DFT results

Task: estimate the optB88-vdW result for monoclinic lanthanum orthophosphate.
Answer: isotropic shear modulus 52.4 GPa, isotropic Young's modulus 136 GPa, isotropic Poisson's ratio 0.301, elastic constant C11 243 GPa, elastic constant C12 71.0 GPa and elastic constant C13 67.8 GPa
In experiments on it, the shear modulus is 51 GPa (polycrystal), the Young's modulus is 133 GPa (monazite) and the Poisson's ratio is 0.28 (monazite).

Task: estimate the r²SCAN+rVV10 result for chalcopyrite copper aluminum sulfide.
Answer: isotropic shear modulus 37.8 GPa, isotropic Young's modulus 99.8 GPa, isotropic Poisson's ratio 0.318, elastic constant C11 121 GPa, elastic constant C12 73.4 GPa and elastic constant C13 77.1 GPa